Sb2O5 [C2/c, #15] by vdW-DF2 → theoretical energy band gap 0.2 eV; vs expt.: Sb2O5 (phase not stated): band gap = 3.0 eV (anodic passive film on the metal)
Sr2ZnSn2OS6 [P-421m, #113] by HSE06+D3 → theoretical energy band gap 3.2 eV; vs expt.: band gap = 3.52 eV
CuN3 [I41/a], on the r2SCAN structure by HISS → theoretical energy band gap 2.8 eV; vs expt.: band gap = 4.17 eV
rock-salt CaTe, on the r2SCAN+rVV10 structure by G0W0 from r2SCAN → theoretical energy band gap 3.2 eV; vs expt.: optical gap = 4.1 eV
gamma-CuBr [F-43m], on the r2SCAN structure by HISS → theoretical energy band gap 2.8 eV; vs expt.: band gap = 3.0 eV
thallium tantalum sulfide Tl4Ta2S11 [P-1, #2], on the r2SCAN+rVV10 structure by r2SCAN with its own U and V → theoretical energy band gap 1.9 eV
anosovite-type Ta3N5, on the r2SCAN structure by DD-r2SCANH with spin-orbit coupling → theoretical energy band gap 2.3 eV
lithium strontium aluminum nitride LiSrAl3N4 [P-1, #2], on the r2SCAN structure by PBE0 → theoretical energy band gap 4.8 eV; vs expt.: optical gap = 4.7 eV
chalcopyrite AgFeSe2 [I-42d, #122] by HSE06 hybrid DFT → theoretical energy band gap 1.7 eV; vs expt.: band gap = 0.23 eV (chalcopyrite)
lutetium nitride LuN [Fm-3m, #225] by BEEF-vdW → theoretical energy band gap 0.1 eV; vs expt.: band gap = 1.6 eV (rock-salt)
ZrO2 [P42/nmc], on the r2SCAN structure by G0W0 from r2SCAN → theoretical energy band gap 6.1 eV; vs expt.: band gap = 5.8 eV (tetragonal)
chalcopyrite CdGeAs2 [I-42d], on the r2SCAN+rVV10 structure by G0W0 from HSE06 → theoretical energy band gap 0.6 eV; vs expt.: band gap = 0.53 eV
Na2Zn3(SeO3)4 [C2/c, #15] by B3LYP → theoretical energy band gap 5.5 eV
Mg-Pb compound Mg2Pb [Fm-3m, #225] by HSE06 hybrid DFT → theoretical energy band gap 0.2 eV
PbCrO4 [P21/c] by B3LYP → theoretical energy band gap 3.5 eV; vs expt.: band gap = 2.3 eV
wurtzite BeO [P63mc, #186], on the r2SCAN structure by r2SCAN0 → theoretical energy band gap 10.9 eV; vs expt.: band gap = 10.6 eV
HgSb4S8 [C2/c] by B3LYP (remark: it relaxed far from the starting structure) → theoretical energy band gap 3.1 eV; vs expt.: band gap = 1.68 eV
RuIn3 [P42/mnm], on the r2SCAN structure by evGW0 → theoretical energy band gap 0.5 eV
CaSiN2 [Pbca], on the r2SCAN structure by PBE0 → theoretical energy band gap 5.5 eV; vs expt.: optical gap = 4.5 eV (at an unstated temperature, by diffuse reflectance)
rutile-type ZnF2 by HSE06 hybrid DFT → theoretical energy band gap 6.0 eV; vs expt.: band gap = 7.0 eV
vacancy-ordered double perovskite Rb2TeBr6, on the r2SCAN+rVV10 structure by r2SCANh → theoretical energy band gap 2.5 eV; vs expt.: optical gap = 2.07 eV (powder, UV-visible absorption edge)
cobalt phosphide CoP2 [P21/c, #14], on the r2SCAN structure by r2SCANh → theoretical energy band gap 0.9 eV; vs expt.: band gap = 0.34 eV (powder, temperature dependence of resistivity)
potassium indium sulfide KInS2 [C2/c, #15], on the r2SCAN+rVV10 structure by DD-r2SCANH with spin-orbit coupling → theoretical energy band gap 4.2 eV
chalcopyrite CdSnP2, on the r2SCAN+rVV10 structure by CAM-B3LYP → theoretical energy band gap 3.5 eV; vs expt.: band gap = 1.2 eV